DFT results

PBE+D3(BJ) gives trigonal Bi₇AsSe₄ [P3m1] (shear strain of +1.5% between the [11̄00] and [0001] directions) (remark: doubtful) an energy relative to the unstrained cell of 0.150 meV/atom. PET-OMat-S (machine-learned potential) gives tetragonal Zr₄CAs₄ [I4/mmm] ((001) biaxial strain, ε = -1.2%) a volume of 26.2 Å³ per atom. MACE-MPA-0 (machine-learned potential) predicts that monoclinic Li₃Co₂TaO₆ [C2/m] has a shear modulus (Hill average) of 46.35 GPa, a Young's modulus (Hill average) of 121.2 GPa, a Poisson's ratio (Hill average) of 0.308, a longitudinal speed of sound in a polycrystal of 5.391 km/s, a transverse speed of sound in a polycrystal of 2.841 km/s and an elastic Debye temperature of 438.8 K. AM05 gives trigonal LaAlO₃ [P3̄m1] an electron effective mass of 0.44 electron masses. LDA gives FeB-type TiSi a volume of 14.2 Å³ per atom. PET-OMat-S (machine-learned potential) predicts that zuktamrurite (FeP₂) has a lowest optical phonon at the zone centre (negative if imaginary) of 204.1 cm⁻¹. MACE-MPA-0 (machine-learned potential) gives orthorhombic Cs₂AgTaS₄ [Fddd] (under uniaxial strain of +2% in the [001] direction) an energy relative to the unstrained cell of 0.774 meV/atom and a uniaxial stress, positive in tension of 0.358 GPa. GGA-PBEsol predicts that rhombohedral CsBiF₄ [R3̄m] (remark: doubtful: two programs disagree under PBEsol) has a lowest optical phonon at the zone centre (negative if imaginary) of -44.52 cm⁻¹. non-SCC DFTB+LJ (tight binding) gives h-BN [P6₃/mmc] ((0001) biaxial strain, ε = +0.5%) an electron effective mass of 0.58 electron masses. GGA-PBE predicts that orthorhombic Hf₂SnSe₆ [Immm] (under 4 GPa) has a density of states within about 0.2 eV of the Fermi level of 0.401 states/eV per atom. PBE+D3(BJ) gives rhombohedral MgS₂ [R3̄m] (C2/m before relaxation) a volume of 20.6 Å³ per atom. r²SCAN predicts that In2YAlN4 [C2] has a lattice constant a of 6.919 Å, a lattice constant b of 9.832 Å, a lattice constant c of 4.892 Å, a density of 5.667 g/cm³ and a mean distance to the nearest neighbour of 2.020 Å. MACE-MPA-0 (machine-learned potential) predicts that orthorhombic Ni₂Ge [Pnma] has a volume of 11.9 Å³ per atom. r²SCAN predicts that Cu3Pt [Pm-3m] (remark: doubtful) has a mean Fermi velocity of 6.544 10⁵ m/s. GGA-PBEsol predicts that hexagonal Fe₆GaSn [P6̄m2] (AFM stacking of FM (0001) layers) has a density of states within about 0.2 eV of the Fermi level of 1.146 states/eV per atom, a spin polarisation near the Fermi level of 0.64 %, a largest spin moment on one atom of 1.898 μB and an energy relative to the ferromagnetic start of 155.4 meV per Fe atom. PET-OMat-S+D3(BJ) (machine-learned potential) predicts that orthorhombic Mg₂SnSiN₄ [Ama2] has a volume of 12.2 Å³ per atom. GGA-PBE predicts that monoclinic SnSi₂O₆ [C2] (under biaxial strain of +2.4% in the (010) plane, other dimensions fixed) has a theoretical smallest direct gap of 3.352 eV. rigid-ion Morse (force field) gives CoSc2SnO6 [P-6m2] a lowest optical phonon at the zone centre (negative if imaginary) of 65.79 cm⁻¹. GFN1-xTB (tight binding) predicts that tetragonal CSi₅N₈ [I4̄] (under uniaxial strain of -0.5% in the [001] direction) has a volume of 9.5 Å³ per atom. Experiment gives SiC (P63mc) a volume of 10.36 Å³/atom (6-layer polytype, diffraction). Tersoff (force field) predicts that 6H-SiC [P63mc] (started as P63mc (form 1)) has a volume of 10.1 Å³ per atom. GGA-PBEsol gives CdCuAl2 [P-3m1] a density of states within about 0.2 eV of the Fermi level of 0.335 states/eV per atom and a mean Fermi velocity of 10.05 10⁵ m/s. SevenNet-0+D3(BJ) (machine-learned potential) gives zinc-blende MgS (under uniaxial strain of +1.5% in the [111] direction) an energy relative to the unstrained cell of 1.260 meV/atom and a uniaxial stress, positive in tension of 1.230 GPa. GGA-PBEsol predicts that monoclinic Fe₅SnN₆ [C2/m] has a mean distance from the Fe site to its 6 nearest neighbours of 2.070 Å. As measured, Ga0.5In0.5P (alloy, F-43m) has a band gap of 1.85 eV (direct). PBEsol0 gives CuAu-ordered InGaP2 [P-4m2] a theoretical smallest direct gap of 2.320 eV.